Computed values

crystal, space group, experiment, theory, remark, result
trigonal potassium cobalt iron oxide (KCoFe3O7), "P3, No. 143", -, "r²SCAN linear response, mean field", -, mean-field T_N from linear-response exchange constants 1686 K
ThIr2As2, P4/nmm, -, r2SCAN, -, enthalpy of formation -0.9 eV per atom
rhombohedral Ag3Te4Cl, "R3m, No. 160", -, r²SCAN+rVV10, -, magnetization M 0.0 Bohr magnetons per atom
orthorhombic RhPSe, "Pca21, No. 29", -, r2SCAN, -, magnetization M 0.0 Bohr magnetons per atom
rhombohedral CsSiI3, "R3m, No. 160", -, HSE06, -, computed band gap 0.7 eV
monoclinic vanadium fluoride (V5F12), "P2, No. 3", -, r²SCAN+rVV10, the magnetic order is undecided, magnetization M 0.2 Bohr magnetons per atom
MgFeGe, Pnma, -, PBE, -, magnetization M 0.0 Bohr magnetons per atom
orthorhombic cesium manganese sulfide (Cs2MnS2), "Ibam, No. 72", -, r²SCAN+rVV10, -, ρ 4.01 g/cm^3; ΔE vs. competing phases -37 meV/atom; energy of cohesion 3.60 eV per atom
tetragonal tantalum tungsten telluride (Ta3WTe2), "P4mm, No. 99", -, r²SCAN+rVV10, -, enthalpy of formation -0.2 eV per atom
tetragonal lanthanum zinc silicide (LaZnSi), "I41md, No. 109", -, PBE, -, ρ 5.70 g/cm^3; energy of cohesion 3.93 eV per atom; density of states at the Fermi level 0.79 per eV per atom
hexagonal ytterbium cadmium silicide (YbCdSi), "P63/mmc, No. 194", -, r2SCAN, -, bulk modulus B 59 GPa
tetragonal zirconium rhenium ruthenium boride (Zr2ReRu5B), "I4mm, No. 107", -, r2SCAN, -, mean atomic volume 15 A^3/atom
scacchite (manganous chloride), "R-3m, No. 166", -, HSE06, -, computed E_g^dir 5.10 eV
Rb2CuInCl6, Cmcm, -, r²SCAN+rVV10, -, mean atomic volume 25 A^3/atom
tetragonal barium samarium platinum oxide (BaSm2PtO5), "P4/mbm, No. 127", -, PBE, 4f moments left out, magnetization M 0.0 Bohr magnetons per atom
orthorhombic thallium platinum selenide (Tl2PtSe2), "Pbam, No. 55", -, r2SCAN, -, enthalpy of formation -0.5 eV per atom
tetragonal beryllium monoxide, "P42/mnm, No. 136", volume 6.97 Å³/atom (diffraction), PBE, -, mean atomic volume 7 A^3/atom
rhombohedral strontium calcium platinum oxide (SrCa3PtO6), "R-3c, No. 167", -, r2SCAN, -, magnetization M 0.0 Bohr magnetons per atom
rhombohedral thorium titanium hydride (Th2Ti4H9), "R3, No. 146", -, r2SCAN, -, mean atomic volume 11 A^3/atom
trigonal KB2O3F, "P3, No. 143", -, r2SCAN, -, mean atomic volume 12 A^3/atom
scheelite-type BaWO4, I41/a, -, r²SCAN+rVV10, -, magnetization M 0.0 Bohr magnetons per atom
Ba3Dy4O9, R-3c, -, r2SCAN, 4f moments left out, magnetization M 0.0 Bohr magnetons per atom
monoclinic cesium sodium thulium oxide (Cs2NaTmO3), "C2/m, No. 12", -, r2SCAN, -, mean atomic volume 22 A^3/atom
CoV2O6, P42/mnm, -, r2SCAN, -, ρ 5.11 g/cm^3; ΔE vs. competing phases 62 meV/atom; energy of cohesion 5.64 eV per atom; density of states at the Fermi level 0.25 per eV per atom